Calculations on In5Ni3Y2 in Cmc2_1 with r2SCAN yield a phonon-limited resistivity at 300 K of 42.2 μΩ cm. With HSE06 with spin-orbit coupling where it matters, at 300 K, we obtain for orthorhombic ZnGeN2 in Pna21 a density-of-states mass of the electrons in HSE06 of 0.22 mₑ. Calculations on Au4LaSn12 in Im-3 with Eliashberg theory (on r2SCAN's linear response, with PBEsol's spin-orbit correction) yield a Sommerfeld coefficient γ in r2SCAN, with any correction for spin-orbit coupling of 16.63 mJ/(mol K²), a superconducting temperature by anisotropic Eliashberg theory in r2SCAN, with any correction for spin-orbit coupling of 0.2 K, an electron-phonon coupling λ of 0.42, a superconducting temperature by isotropic Eliashberg theory of 0.2 K, a London penetration depth without defects in r2SCAN, with any correction for spin-orbit coupling of 91 nm and a coherence length without defects in r2SCAN, with any correction for spin-orbit coupling of 2639 nm. With PBEsol, we obtain for Li4Sn in R-3m a phonon-limited resistivity at 300 K along the best direction of 26.59 μΩ cm, a ratio of the highest to the lowest resistivity by direction of 1.56, a phonon-limited resistivity at 77 K by Ziman's formula of 5.21 μΩ cm, a rise of the phonon-limited resistivity with temperature at 300 K of 0.370 % per K, a Drude lifetime of the electrons at 300 K of 10.6 fs and a plasma energy in PBEsol of 3.91 eV. Calculations on a (112)-oriented surface of AlGeV6 in P4/mmm with r2SCAN yield a work function of 4.53 eV. Calculations on Mn3NiO12Y4 in P-1 with r2SCAN yield a shear modulus of 80 GPa and a Young's modulus of 211 GPa. With r2SCAN, we obtain for BiS2Tl in R-3m a shear modulus of 24 GPa and a Young's modulus of 61 GPa. With r2SCAN, we obtain for DyO15P5Rb2 in Cc (remark: 4f levels left out) a calculated band gap of 6.10 eV. Calculations on CdGaSSb in R3m with HSE06+D3 yield a formation energy of -0.45 eV/atom. Calculations on Ag2CdSiTe4 in I-42m with r2SCAN+rVV10 yield a calculated Kane energy of the transition across the least direct gap of 3.93 eV. Calculations on GaLa2N3 in C2/c with a photodiode's simulation (drift-diffusion, with HSE06's gap and carriers and r2SCAN's spectrum) yield a bandwidth-efficiency product of 0.00 GHz. When Ga3Lu (Pm-3m) is measured, the formation enthalpy is -209 kJ/mol (high-temperature direct synthesis calorimetry). Calculations on AuCu3-type Ga3Lu with r2SCAN yield a formation energy of -0.50 eV/atom. Calculations on double perovskite Ba2MoNiO6 in Fm-3m (temperature: 300, mass of: Ba, mass: 87.6) with Boltzmann equation in r2SCAN+U, with Ba's mass set to 87.6 (remark: without scattering by spins) yield a mean lattice thermal conductivity at 300 K by the Boltzmann equation in r2SCAN+U, with one element's mass changed of 7.66 W/(m K), a lattice thermal conductivity in its best direction at 300 K by the Boltzmann equation in r2SCAN+U, with one element's mass changed of 7.66 W/(m K), a lattice thermal conductivity in its worst direction at 300 K by the Boltzmann equation in r2SCAN+U, with one element's mass changed of 7.66 W/(m K), a ratio of the best direction's lattice thermal conductivity to the worst's at 300 K by the Boltzmann equation in r2SCAN+U, with one element's mass changed of 1.00, a mean lattice thermal conductivity with one isotope of each element at 300 K by the Boltzmann equation in r2SCAN+U, with one element's mass changed of 7.81 W/(m K) and a lattice thermal conductivity along a at 300 K by the Boltzmann equation in r2SCAN+U, with one element's mass changed of 7.66 W/(m K). With r2SCAN, we obtain for a (100)-oriented surface of Ba2Ga7Pd in P-4m2 a surface energy of 0.77 J/m2. With DD-r2SCANH with spin-orbit coupling, we obtain for BaCaP2Zn in Cmc2_1 a calculated band gap of 1.36 eV. Calculations on the (001) surface of SrSn3Se4 in Pm with r2SCAN+rVV10 yield a surface energy of 0.50 J/m2.